Calculated properties

Formula  Symmetry  System  Functional  Remark  Theoretical electronic band gap [eV]  measured
Sc₂Se₂Te  No. 71  -  PBEsol  -  0.4  -
Gd2O2Se  P-3m1  -  PBEsol  -  1.3  band gap = 3.6 eV (powder)
PNO  No. 81  -  HSE06  -  6.1  -
Ti2WIn  P4/mmm  +3% uniaxial strain along [110]  HSE03+SOC  -  0.0  -
Ag₄TeS₇  No. 1  under biaxial strain of +2.4% in the (001) plane  HSE06  -  2.4  -
LaSc₂In  No. 123  -  HSE06  -  0.0  -
Nb₃Mo₃AlSn  No. 146  -  optB86b-vdW  -  0.0  -
ZnAgSb  No. 129  -  HSE06  -  0.0  -
Sr2AsCl  R-3m  +1% biaxial strain in the (0001) plane  PBEsol  -  1.3  -
HIrS₂  No. 160  -  HSEsol  -  2.4  -
MgTl₂SiSe₄  No. 121  using the MgTl₂SiTe₄ cell parameters  r²SCAN0  -  2.4  -
NaYW₂O₈  No. 82  using the NaBiW₂O₈ cell parameters  HSE06  -  5.5  -
Li₃GaI₄  No. 139  -  HSE03  -  2.0  -
BeAlB  No. 216  -  HISS  doubtful  0.4  -
1T-hafnium(IV) selenide  -  under biaxial strain of -3.6% in the (0001) plane  r²SCAN0  -  1.4  unstrained HfSe2 (P-3m1): band gap = 1.1 eV
Cs₃Br₂Cl  No. 63  -  HSE06  -  5.5  -
SrCaTi2F10  C2  -  GW (G0W0@r²SCAN)  -  4.8  -
Cu2Al2SeS3  C2  +2% uniaxial strain along [010]  B3PW91  -  3.1  -
SrAl₂O₄ (strontium monoaluminate)  No. 62  using the CaAl₂O₄ cell parameters  DD-r²SCANH  -  8.0  unstrained SrAl2O4 (P21): optical gap = 6.5 eV (onset of fundamental absorption in VUV spectra)
Ga₂AlInAs₃Sb  No. 8  +2% biaxial strain parallel to (100), zero out-of-plane strain  vdW-DF2  -  0.0  -
ZnGa2GeO6  P-3m1  -  HSE06+D3(BJ)  -  1.2  -
CaCu₄P₂  No. 166  under biaxial strain of +1% in the (0001) plane  PBEsol  -  0.0  -
Zr₂RuSi₂  No. 71  [001] axis strained uniaxially by +0.5%  HSE06  -  0.0  -
Mg2Be3S2Se3  R3m  -  HISS  -  3.6  -